| Crystal | Symmetry | System | measured | Theory | Result |
|---|---|---|---|---|---|
| GeW3 | No. 223 | - | - | rev-vdW-DF2 | average DOS within approximately ±0.4 eV of the Fermi level 0.463 states/eV per atom |
| Heusler AlCo2Ti | No. 225 | - | ordered moment 0.35 μB (for Co) | MS0 | average DOS within approximately ±0.4 eV of the Fermi level 0.332 states/eV per atom; electron spin polarization in an energy window around E_F 84.28 %; highest spin magnetic moment among all atomic sites 0.844 μB |
| Ag6Ba2In | No. 164 | - | - | DFT-PBEsol | average DOS within approximately ±0.4 eV of the Fermi level 0.441 states/eV per atom; VRH shear modulus G 12.63 GPa; E_VRH 35.17 GPa; single-crystal elastic constant C11 63.77 GPa; single-crystal elastic constant C12 43.46 GPa; single-crystal elastic constant C13 52.47 GPa |
| Rh2SnY | No. 123 | neutral Rh antisite on the Y site, 32-atom host supercell | - | hybrid DFT (HSE06) | average DOS within approximately ±0.4 eV of the Fermi level 0.375 states/eV per atom |
| Al2GaZr | No. 123 | Sc on the Zr site, 1 out of 8 | - | rSCAN | average DOS within approximately ±0.4 eV of the Fermi level 0.401 states/eV per atom |
| Hf4SSe6Te | P3m1 | I substituting for Se (site 6 of 6), 1 in 24 | - | HSE06+D3(BJ) | average DOS within approximately ±0.4 eV of the Fermi level 0.181 states/eV per atom |
| HfSe3TeTi | No. 6 | neutral Se-site vacancy (site 2 of 3), 24-atom host supercell | - | rVV10 | average DOS within approximately ±0.4 eV of the Fermi level 0.532 states/eV per atom |
| B2 RuAl | Pm-3m | Re substituting for Al, 1 in 16 | - | DFT-PBEsol | average DOS within approximately ±0.4 eV of the Fermi level 0.681 states/eV per atom |